DFT results

Compound  Symmetry  System  Functional  Remark  Result  measured
TaVS5  Pm  at 7.5 GPa  LDA  -  longest distance from S to its first shell of neighbours 2.384 Å; change in volume -15.75 %  -
monoclinic ordered Hf₁.₅Zr₀.₅CN  Pm  [001] axis strained uniaxially by +1%  RPBE  -  density of states within about 0.2 eV of the Fermi level 0.249 states/eV per atom  -
tetrarooseveltite (bismuth arsenate)  -  (001) biaxial strain, ε∥ = +2%, ε⊥ = 0  GGA-PBE  -  mean electron mass 0.56 m_e  -
3C-aluminum nitride  -  -  PET-OMAD-S+D3(BJ) (machine-learned potential)  -  volume 10.3 Å³/atom  AlN (P63mc): volume 10.43 Å³/atom (diffraction)
hexagonal TaSTe  P6̄m2  -  r²SCAN+rVV10  -  density of states within about 0.2 eV of the Fermi level 1.099 states/eV per atom  -
ZrSi5Ge6  P3m1  -  GGA-PBE  -  energy of formation 0.12 eV/atom  -
orthorhombic PtPdCo₂  Pmmm  -  GGA-PBE  -  net moment 1.13 μB/atom  -
monoclinic ordered Na₀.₂₅Li₁.₇₅O  Cm  +1% isotropic strain within the (010) plane  SevenNet-l3i5+D3(BJ) (machine-learned potential)  -  energy relative to the unstrained cell 0.788 meV/atom; mean in-plane stress, positive in tension 1.434 GPa  -
double perovskite Ba₂ZnMoO₆  -  -  HSEsol  -  calculated band gap 3.51 eV  -
hexagonal mercury sulfide  P6₃mc  -  HSEsol  -  calculated band gap 0.36 eV  HgS (trigonal): band gap 2.0 eV (approximate value)
cubic strontium zirconate  -  -  LDA  -  volume 13.8 Å³/atom  SrZrO3 (Pnma): volume 13.79 Å³/atom (diffraction)
orthorhombic MnZn₃SeTe₃  Amm2  -  GGA-PBEsol  -  net moment 0.62 μB/atom  -
cubic Ca₂OsH₆  Fm3̄m  -  HSE06  -  calculated band gap 4.06 eV  -
tetragonal ordered In₀.₅Ga₀.₂₅Al₀.₂₅Sb  P4̄m2  +2.4% isotropic strain within the (001) plane  PW91  -  calculated band gap 0.00 eV  -
Zn2AsBr  R3m  +1.5% uniaxial strain along [11-20]  PET-OMAD-S (machine-learned potential)  -  lowest optical phonon at the zone centre (negative if imaginary) 37.53 cm⁻¹  -
monoclinic Au₂P₃  C2/m  +4.5% [001] uniaxial strain, lateral dimensions fixed  PET-OMat-S (machine-learned potential)  -  energy relative to the unstrained cell 13.35 meV/atom; uniaxial stress, positive in tension 4.716 GPa  -
trigonal Ti₂YScO₆  P3m1  -  r²SCAN  -  energy of formation -3.34 eV/atom  -
trigonal HfTaVN₃  P3m1  at the lattice parameters of HfTaNbN₃  GGA-PBEsol  -  calculated band gap 0.00 eV  -
Cs2Sc2SO3  R-3m  -  PW91  -  mean electron mass 0.41 m_e  -
orthorhombic ordered Sn₀.₂₅Ge₀.₅Si₀.₂₅O₂  Pmmm  +1.5% isotropic strain within the (001) plane  MACE-MPA-0 (machine-learned potential)  -  volume 10.3 Å³/atom  -
rhombohedral ordered GaP₀.₂As₀.₈  R3m  +0.5% isotropic strain within the (0001) plane  r²SCAN  -  lattice constant a 3.996 Å; lattice constant c 48.58 Å; density 5.036 g/cm³; mean distance to the nearest neighbour 2.429 Å; shortest distance from Ga to its first shell of neighbours 2.364 Å; longest distance from Ga to its first shell of neighbours 2.455 Å  -
hexagonal ZrWS₄  P6̄m2  -  GFN1-xTB (tight binding)  doubtful: it relaxed to a cell whose proportions differ from the given one's by over 8%; without LO-TO splitting  top optical phonon 389 cm-1  -
Cs2LiMoF6  Fm-3m  -  GGA-PBE  -  calculated band gap 2.13 eV  -
rhombohedral Al₄C₂Ge  R3m  -  PET-OMat-S (machine-learned potential)  -  volume 14.5 Å³/atom  -